Computed values

Crystal, Symmetry, System, Functional, Remark, Result, measured
ZrHf2SSe5, P3m1, "biaxially strained by +1.6% in the (0001) plane, cell otherwise fixed", PBE+D3(BJ), without LO-TO splitting, highest Γ-point phonon frequency 302 cm-1, -
ZnHgS2, P63mc, uniaxially strained by +1.6% along [11-20], r2SCAN, -, lowest ω_opt(Γ) (< 0 if imaginary) 23.47 cm-1, -
MoNbTa2C4, C2/m, (100)-plane biaxial strain: -0.75%, MACE-MPA-0 (machine-learned potential), -, mean atomic volume 11 A^3/atom, -
ferroelectric NbLiO3, -, -, LDA, -, hole conductivity effective mass (directional harmonic mean) 1.840 m_0, -
SrLa2Cu2O6, I4/mmm, -3% uniaxial strain along [100], PBEsol, -, mean atomic volume 13 A^3/atom, -
TiSiO4, P4122, -, HSE06+D3(BJ), doubtful: it includes the strain energy of another functional's geometry, configurational energy (F-43m ordering taken as zero) 15.77 meV per atom, -
Ta2LuYO8, P2, (010)-plane biaxial strain: +2.4%, r2SCAN, doubtful: two programs disagree under PBEsol, hole conductivity effective mass (directional harmonic mean) 1.646 m_0; strain energy 14.33 meV per atom, -
MgSiN2, P3m1, (0001)-plane biaxial strain: +1%, SevenNet-l3i5 (machine-learned potential), -, strain energy 2.702 meV per atom; average in-plane stress (tensile positive) 3.793 GPa, -
Cd2MnS2Se, P3m1, on the lattice of Cd2ZnS2Se, PBE, -, magnetic moment 0.8 Bohr magnetons per atom, -
PbGe3, R3m, -, PBE, -, ρ_calc 6.203 g cm⁻³; mean nearest-neighbor separation 2.573 Å; cell length a 4.298 Å; c-axis lattice parameter 21.34 Å; avg. NN distance at the Pb site (4 neighbors) 2.723 Å, -
SiC, R3m, at a pressure of 9 GPa, PET-MAD-S 1.6 (machine-learned potential), -, mean atomic volume 10 A^3/atom, SiC (P3m1) at ambient pressure: volume = 10.34 Å³/atom (diffraction)
Ta2WHfSi4, Pm, -, WC, -, density of states within about 0.2 eV of the Fermi energy 0.485 states/eV per atom, -
NbTaK2O6, Pmm2, -, PBE, without LO-TO splitting, highest Γ-point phonon frequency 790 cm-1, -
CdSr3F8, Pm-3m, -, PET-MAD-S 1.6 (machine-learned potential), -, lowest ω_opt(Γ) (< 0 if imaginary) 51.53 cm-1, -
BiKO2, R-3m, -, MACE-MPA-0 (machine-learned potential), -, elastic tensor component C44 26.97 GPa; νH 0.281; polycrystalline P-wave velocity 4.199 km/s; S-wave velocity of the polycrystalline material 2.316 km/s; Debye temperature derived from elastic moduli 292.0 K, -
Ti6BSi2, P-62m, -, PBE, -, mean atomic volume 15 A^3/atom, volume = 14.86 Å³/atom (diffraction)